First-principles data

According to BLYP+D3(BJ), CuAg₇O₄ in R3̄m ((101̄0) biaxial strain, ε = +1%) has an elastic strain energy of -0.061 meV per atom and a mean in-plane stress (negative in compression) of -0.082 GPa. At the DFT-r2SCAN level, C54 TiSi₂ (P = 9 GPa) shows an a-axis length of 4.695 Å, a lattice parameter b of 8.059 Å, a cell parameter along the c axis of 8.400 Å, a ρ of 4.348 g cm⁻³, a mean NN distance of 2.490 Å and a smallest first-neighbour distance of silicon of 2.482 Å. In experiments on TiSi2 (Fddd), a = 4.8, b = 8.27, c = 8.55 Å (quoted from Rosenkranz and Frommeyer, on the paper's own axes). In experiments on TiSi2 (Fddd) at ambient pressure, the density is 4.07 g/cm³.